Computed values

crystal  symmetry  system  functional  remark  result  experiment
1:2 ordered perovskite Ba3MgNb2O9  -  -3.6% axial strain along [0001] at fixed cross-section  GGA-PBEsol  -  orientationally averaged effective hole mass (harmonic average) 1.243 m_0; E(ε) − E(0) 16.60 meV/atom; uniaxial stress (+ tensile, − compressive) -11.06 GPa  -
YYbAl2O6  P-3m1, #164  -  GGA-PBEsol  4f levels left out  orientationally averaged effective hole mass (harmonic average) 1.129 m_0; Hill-averaged shear modulus G_H 91.61 GPa; VRH Young's modulus 236.9 GPa; single-crystal elastic constant C11 279.2 GPa; single-crystal elastic constant C12 128.3 GPa  -
ordered Si0.5Ge0.5  I-4m2, #119  uniaxial strain ∥ [110]: +1%  MACE-MPA-0 (machine-learned potential)  -  lowest zone-center optical phonon frequency (negative if imaginary) 93.06 cm-1  -
ordered W0.25Mo0.75S2  Pmm2, #25  (010) plane strained biaxially by +2%  HSE06@PBE  -  computed minimum direct band gap 1.935 eV  -
Fe3C  Pnma, #62  -  PET-OMat-S (machine-learned potential)  -  atomic volume 9.4 Å³ per atom  volume = 9.66 Å³/atom (20 K, diffraction)
Ti2V2Si3Pd  Pm, #6  uniaxial strain ∥ [001]: +1%  MACE-MPA-0 (machine-learned potential)  -  E(ε) − E(0) 0.374 meV/atom; uniaxial stress (+ tensile, − compressive) 0.823 GPa  -
La2TiMnO6  P4/mmm, #123  -  CHGNet 0.3.0 (machine-learned potential)  without LO-TO splitting  top zone-centre optical mode 700 cm-1  -
ordered Ge0.375Si0.625  Cm, #8  uniaxial strain ∥ [100]: +3%  GGA-PBEsol  doubtful: the gap is so narrow that the bands may be inverted  average electron effective mass 0.25 m_0  -
BaSrHfZrO6  Pmmm  +1.5% shear strain between [001] and [010]  GGA-PBE  doubtful: the cells may differ in a second way, such as a distortion that only some of them made, so their differences needn't come from the stated change  computed minimum direct band gap 3.667 eV  -
Li2PbNAs  P4/mmm, #123  (001) plane strained biaxially by +0.5%  MACE-MPA-0 (machine-learned potential)  -  lowest zone-center optical phonon frequency (negative if imaginary) -56.13 cm-1  -
rocksalt RbBr  -  (001) plane strained biaxially by +1%  GGA-PBEsol  -  static dielectric constant 5.5  unstrained RbBr (Fm-3m): static permittivity = 5 (at 2 MHz)
Fe2PtNi  R-3m, #166  -  GGA-PBEsol  -  ΔE_f 0.02 eV atom⁻¹  -
PtIrGeSi  Pm, #6  -  PET-OMat-S (machine-learned potential)  without LO-TO splitting  top zone-centre optical mode 388 cm-1  -
ordered W0.5Mo0.5  Cmmm, #65  (010) plane strained biaxially by -2%  GGA-PBE  -  density of electronic states g(E) within roughly 0.2 eV on either side of the Fermi level 0.532 states/eV per atom; mean Fermi speed 7.509 10⁵ m/s; E(ε) − E(0) 20.03 meV/atom; mean in-plane stress σ_∥ (positive = tensile) -10.52 GPa  -
wurtzite ZnO  P63mc  -1.5% biaxial strain in the (0001) plane  PET-MAD-S 1.6 (machine-learned potential)  -  E(ε) − E(0) 3.610 meV/atom; mean in-plane stress σ_∥ (positive = tensile) -3.364 GPa  -
SrBi  Cmcm  -  GGA-PBE  -  ΔE_f -0.71 eV atom⁻¹  -
InScAlN3  P21  -  r²SCAN  -  computed band gap E_g 2.91 eV  -
ZrO2  Pca21  +2% biaxial strain in the (001) plane  GGA-PBE  -  computed band gap E_g 3.79 eV  unstrained ZrO2 (P21/c): band gap = 5.5 eV
ordered WS1.25Te0.75  Pm, #6  under 4 GPa  GW (G0W0 from PBE)  -  computed minimum direct band gap 1.068 eV  -
SrPbY4O8  Amm2  -  HSE  -  computed band gap E_g 4.21 eV  -
ordered SnS1.25Se0.75  Cm, #8  -  GGA-PBEsol  -  ΔE_f -0.39 eV atom⁻¹  -
Pb2SnTiO6  P4mm, #99  -  GW (G0W0 from PBE)  -  computed minimum direct band gap 3.808 eV  -
Cd3S2Se  Imm2  -  GGA-PBEsol  -  ΔE_f -0.62 eV atom⁻¹  -
ordered In0.125Ga0.875Se0.5S0.5  Cm, #8  uniaxial strain ∥ [010]: +1%  HSE06@PBE  -  computed minimum direct band gap 1.738 eV  -